Calculated properties

| crystal | space group | case | theory | remark | volume [Å³/atom] | expt. |
|---|---|---|---|---|---|---|
| Pd | - | (111) biaxial strain, ε = +1.5% | DFT-r2SCAN | - | 15.1 | unstrained Pd (Fm-3m): volume 14.75 Å³/atom (diffraction) |
| ZrNbCB | P4/mmm | - | WC | - | 12.4 | - |
| PdNiInSn | F-43m | - | SevenNet-0 (machine-learned potential) | - | 17.3 | - |
| V₂AlC MAX phase | - | uniaxial [11-20] strain of -1% | DFT-r2SCAN | - | 11.8 | - |
| cubic Laves phase TiCo₂ | - | - | DFT-PBEsol | - | 11.7 | volume 12.55 Å³/atom (diffraction) |
| Cs₄TlI₃Cl₂ | P1 | - | PET-OMat-S (machine-learned potential) | - | 52.2 | - |
| Bi₂O₂S | C2/c | - | DFT-r2SCAN | - | 19.4 | - |
| MnVF6 | R-3 | - | DFT-HSE06 | doubtful: it relaxed to a cell whose proportions differ from the given one's by over 8% | 15.1 | - |
| Nb₂TiMo | C2/m | - | DFT-HSE06 | - | 16.8 | - |
| WAlSe₄ | C2/m | - | DFT-HSE06 | - | 21.5 | - |
| Hf₂ZrC₂ | R-3m | - | PET-OMAD-S (machine-learned potential) | - | 14.9 | - |
| Mg₂SiO₄ | I-42d | - | rigid-ion Morse (force field) | - | 11.6 | Mg2SiO4 (Pnma): volume 10.37 Å³/atom (298 K, diffraction) |
| Al4CoNi | P2/m | - | DFT-HSE06 | - | 12.7 | - |
| Zr4MgSiC2 | P-6m2 | - | DFT-r2SCAN | - | 17.7 | - |
| Cr2Mn3Al | P4/mmm | - | DFT-r2SCAN | - | 11.2 | - |
| KRbAsOF₅ | Imm2 | - | DFT-r2SCAN | - | 16.5 | - |